formula	symmetry	case	method	volume [A^3/atom]	measured
hexagonal close-packed W	-	-	r2SCAN	16.3	W (Im-3m): volume = 15.85 Å³/atom (diffraction)
ZrHfSr2O6	P4/mmm, tetragonal	-	PBE	14.4	-
SnNb3Hf3Sb	R3, rhombohedral	-	PET-OMat-S (machine-learned potential)	20.2	-
Y2C3	I-43d	-1.5% uniaxial strain along [111]	PBEsol	13.5	-
zinc-blende InP	-	-	LDA	25.1	volume = 25.03 Å³/atom (diffraction)
ordered In0.5Ga0.5Bi	P-4m2, tetragonal	-	MACE-MPA-0 (machine-learned potential)	29.7	-
cubic perovskite ZrPbO3	-	-	SevenNet-l3i5 (machine-learned potential)	14.9	ZrPbO3 (Pbam): volume = 14.27 Å³/atom (100 K, diffraction)
half-Heusler SnPtMn	F-43m, cubic	-	PBE	20.5	volume = 20.47 Å³/atom (diffraction)
AlIn2Sb3	P3m1, trigonal	-	PBE	34.3	-
CrHfN2	P-3m1, trigonal	-	PBE	10.7	-
ZnSn3	P63/mmc	-	PBEsol	23.8	-
Zn2MgO3	Cmc21, orthorhombic	Cmc21-ordered, unlike-pair fraction 33%	PBE	12.3	-
LaZn	Pm-3m	-	PBEsol	25.1	volume = 26.37 Å³/atom (diffraction)
MnO2	P42nm, tetragonal	pressurized to 8 GPa	PBE	9.1	MnO2 (P42/mnm) at ambient pressure: volume = 9.21 Å³/atom (diffraction)
CuAgRbBr4	P42/mmc, tetragonal	(100) plane strained biaxially by -2%	PBEsol	33.4	-
V2ZrNbSi4	Pmm2, orthorhombic	pressurized to 4 GPa	MACE-MPA-0 (machine-learned potential)	14.7	-